Simulation summary

zircon-type LuPO4 (I41/amd), at 15 GPa by PBEsol → lattice parameter along the a axis 6.590 angstrom, lattice constant c 5.850 angstrom, D_calc 7.057 g/cm3, mean nearest-neighbor separation 1.634 angstrom, minimum distance from O to its nearest neighbors 1.528 angstrom, maximum first-shell O–neighbour separation r_max 1.528 angstrom [measured: LuPO4 (I41/amd) at ambient pressure: density = 6.53 g/cm³; LuPO4 (zircon, I41/amd) at ambient pressure: a = 6.79, c = 5.956 Å (298 K, powder XRD Rietveld)]
ordered Cd0.5Zn0.5S0.5Se0.5 (P3m1) by LDA → calculated electronic band gap 0.6 eV [measured: Cd0.5Zn0.5S0.5Se0.5 (wurtzite, P63mc): band gap = 2.43 eV (film, 300 K, optical transmission)]
MgZn2O3 (Cm), Cm order with 39% unlike pairs by PBE → formation energy from the elements -1.8 eV per atom
Hf6CN5 (C2/m) by r²SCAN → atomic volume 12 Å3/atom
ordered Ga0.2Al0.8As (R3m) by PBEsol → lattice parameter along the a axis 4.016 angstrom, lattice constant c 49.15 angstrom, D_calc 4.008 g/cm3, mean nearest-neighbor separation 2.458 angstrom, minimum distance from As to its nearest neighbors 2.454 angstrom, maximum first-shell As–neighbour separation r_max 2.462 angstrom
SnSi2CGe2 (Imm2), -1% biaxial strain in the (001) plane by MACE-MPA-0 (machine-learned potential) (remark: doubtful: it relaxed to a cell whose proportions differ from the given one's by over 8%) → atomic volume 19 Å3/atom
ordered Sc2Hf0.5Zr0.5SiO7 (Cm) by SevenNet-l3i5 (machine-learned potential) → Voigt–Reuss–Hill shear modulus 40.43 GPa, VRH Young's modulus 108.9 GPa, VRH Poisson's ratio 0.347, isotropic aggregate V_P 6.487 km/s, isotropic aggregate V_S 3.139 km/s, Debye temperature from elastic constants 441.9 K
KYS2 (R-3m), on the lattice of KBiS2 by PBE → calculated smallest valence-to-conduction band gap at the same k-point 3.066 eV
HfZrNb2O8 (Cm) by MACE-MPA-0 (machine-learned potential) (remark: without LO-TO splitting) → maximum zone-center phonon frequency (no LO-TO splitting) 566 1/cm
SnTe (P-6m2) by LDA → formation energy from the elements -0.1 eV per atom [measured: SnTe (cubic, Fm-3m): formation enthalpy = -61 kJ/mol]
Y2CuGa8 (P4/mmm) by LDA → density of states within about 0.4 eV of the Fermi energy 0.371 states/eV per atom
Ga5AlN6 (R3), +0.5% uniaxial strain along [0001] by PET-OMat-S (machine-learned potential) → atomic volume 12 Å3/atom
CdMg4S5 (P3m1) by PBE → calculated smallest valence-to-conduction band gap at the same k-point 2.235 eV
Hf5ZrCN5 (Cm) by PBEsol → density of states within about 0.4 eV of the Fermi energy 0.279 states/eV per atom
InGa2Al3As6 (P31m) by PBE (remark: without LO-TO splitting) → maximum zone-center phonon frequency (no LO-TO splitting) 339 1/cm
HfSi2O6 (C222) by PBE → calculated electronic band gap 5.0 eV
ordered Si0.5Ge0.5 (R-3m) by PBEsol → atomic volume 21 Å3/atom
Rh6PbGe (P-6m2), +2.4% biaxial strain in the (0001) plane, other dimensions held by PBE → mean nearest-neighbor separation 2.756 angstrom, minimum distance from Rh to its nearest neighbors 2.722 angstrom, maximum first-shell Rh–neighbour separation r_max 3.041 angstrom
Zn2NBr, two-dimensional crystal by PBE (remark: doubtful) → conduction band minimum below the vacuum level 3.6 eV
SnZnTe2 (R-3m) by SevenNet-l3i5 (machine-learned potential) → formation energy from the elements -0.2 eV per atom
VZnAl4 (P6322) by PBE → atomic volume 16 Å3/atom
NaInO2 (R-3m) by WC → calculated electronic band gap 0.9 eV [measured: NaInO2 (rhombohedral delafossite, R-3m): band gap = 3.9 eV (powder, diffuse reflectance spectroscopy)]
Ba2ZnTeO6 (Fm-3m), +1% biaxial strain in the (001) plane by BLYP → electron band mass 0.19 m_0
ordered In0.25Ga0.25Al0.5N (P-42m), +1% biaxial strain in the (001) plane by PBEsol → total energy per atom referenced to zero strain 1.574 meV per atom, mean in-plane stress σ_∥ (positive = tensile) 2.191 GPa